Measurements on FeO (Fm-3m) find a formation enthalpy of -272 kJ/mol, or -1.41 eV/atom. optB88-vdW gives B1 iron(II) oxide an E_f of -1.10 eV atom⁻¹. In the lab, Cu2SnS3 (Cc) shows a formation enthalpy of -263.8 kJ/mol (powder, measured enthalpy of 2CuS + SnS reaction). r²SCAN predicts that Cu2SnS3 (Cc) has an E_f of -0.42 eV atom⁻¹. Experimentally, MgCO3 (R-3c) has a C33 of 156 GPa (ultrasonic), a C44 of 54.8 GPa (magnesite) and a C66 of 93 GPa (Brillouin scattering). rVV10 predicts that magnesite (MgCO3) (R-3c) has a C33 of 152 GPa, a C44 of 55.0 GPa and a C66 of 90.1 GPa. Experiment gives Ru3Ba4O10 (Cmce) a = 5.776, b = 13.271, c = 13.083 Å (single crystal, 295 K, single-crystal X-ray diffraction, on the paper's own axes). vdW-DF3-opt2 gives Ru₃Ba₄O₁₀ (#64) a lattice parameter a of 5.746 Å, a lattice constant b of 13.255 Å and a cell length c of 13.029 Å. RPBE gives layered lithium cobalt oxide (remark: the highest polar mode's) an ω_TO(Γ) of 512 1/cm. BLYP predicts that bismuth copper oxyselenide (#129) has an atomic volume of 19.1 A^3/atom. In experiments on RbF (Fm-3m), the volume is 22.43 Å³/atom (diffraction). optB88-vdW gives rock salt rubidium fluoride an atomic volume of 22.4 A^3/atom. HSE predicts that NiLu (#62) has an atomic volume of 18.6 A^3/atom. Experimentally, Zn3P2S8 (P-4n2) has a band gap of 3.12 eV (optical). GGA-PBEsol predicts that Zn₃P₂S₈ (#118) has a computed smallest valence-to-conduction band separation at the same k-point of 2.20 eV. vdW-DF-cx predicts that EuCd2P2 (P-3m1) has an atomic volume of 22.2 A^3/atom. As measured, Ru2Si3 (Pbcn) has a volume of 13.45 Å³/atom (diffraction). GGA-PBEsol gives ruthenium sesquisilicide (#60) an atomic volume of 13.6 A^3/atom. In the lab, Cd3P2 (P42/nmc) shows a formation enthalpy of -100.9 kJ/mol (298 K). DFT-LDA gives α-cadmium phosphide an E_f of -0.02 eV atom⁻¹.